Simulation summary

ThCr2Si2-type TlCo2S2 in I4/mmm by r2SCAN => width of the hyperbolic frequency range 0.31 eV, ⟨ε2^inter⟩ (800–2500 nm) 4.0
LaScIr4 in F-43m by r2SCAN => bare conduction-electron plasma energy Ep 2.30 eV, lowest plasmon energy ħω_pl 12.84 eV, plasmonic figure of merit −ε′/ε″ at 633 nm 0.45, solar absorptivity of the opaque material 32 %, luminous transmittance of a 10 nm thick film 12 %, ⟨ε2^inter⟩ (800–2500 nm) 65
LiBaSbSe3 in Pbam by r2SCAN+rVV10 => occupied Se 4p band centre relative to the VBM -1.63 eV
YSc(AsO4)2 in I-4m2 by r2SCAN => B/G ratio 2.22, longitudinal sound velocity 7.15 km s⁻¹, S-wave velocity VS 3.79 km s⁻¹, average sound speed v_avg 4.24 km s⁻¹, Debye temperature θD 546 K, theoretical minimum κL 1.5 W/mK
Sr2PdCu4Ga3 in P-4m2 by r2SCAN => interband contribution to ε2 at 3 eV 6.0, interband contribution to ε2 at 5 eV 4.8
SrCa2Po3 in Immm by r2SCAN shifted to the HSE06 gap with spin–orbit coupling => refractive index n along [100] at λ = 589 nm 3.27, real part of the refractive index for E ∥ b at 589 nm 3.28, refractive index nc at 589 nm 3.29
La4PTe3 in Cmmm by r2SCAN+rVV10 => centre of gravity of the occupied Te 5s states with respect to the Fermi energy -12.01 eV, 5p orbital population per Te atom (occupied states) 4.4, centre of gravity of the occupied Te 5p states with respect to the Fermi energy -3.77 eV
Ag3SbTe3 in R3c by r2SCAN+rVV10 => energy above the convex hull 52 meV atom⁻¹, cohesive energy of the solid 2.88 eV atom⁻¹, ρ 6.90 g/cc, formation enthalpy with spin-orbit coupling -0.039 eV atom⁻¹
CoCrO4 in Pnma by r2SCAN+U => volume per atom 12.5 Å3/atom; vs experiment: CoCrO4 (Cmcm): volume 11.92 Å³/atom (diffraction)
CoNi2Ir in Pmm2 by r2SCAN => volume per atom 11.8 Å3/atom
MoPt2-type CrNi2 in Immm by r2SCAN => shear modulus of elasticity 104 GPa, Young's modulus of elasticity 262 GPa, Poisson coefficient 0.26, ρ 8.44 g/cc, hydrostatic bulk modulus 182 GPa, universal anisotropy index (5G_V/GR + KV/KR − 6) 1.2
TiCrGe in P-62m by r2SCAN => Cr–Ge nearest-neighbor distance 2.44 Å, Ti–Ge nearest-neighbor distance 2.68 Å
La7Co2Sn3 in Cmmm by r2SCAN => small-sphere absorption in water over the 400–700 nm range 15 μm²/μm³, small-sphere absorption in water over the 700–1350 nm range 5.1 μm²/μm³
K2LiVO4 in Cmc2_1 by r2SCAN => electron effective mass 11.00 mₑ
CsRb2WCl8 in P-1 by r2SCAN+U+rVV10 => electron DOS effective mass 4.9 mₑ, electron effective density of states (Nc) at 300 K 2.8e+20 cm⁻³, separation between the lowest conduction band and the next one of the same spin 0.02 eV, mh 6.3 mₑ, mh* (DOS) 9.8 mₑ, NV (300 K) 7.7e+20 cm⁻³
Sc2Mg6Zr in P6/mmm by r2SCAN => L* 85, a* coordinate in CIELAB color space -5, b* coordinate in CIELAB colour space 10, colour coordinate C* (CIELAB) 11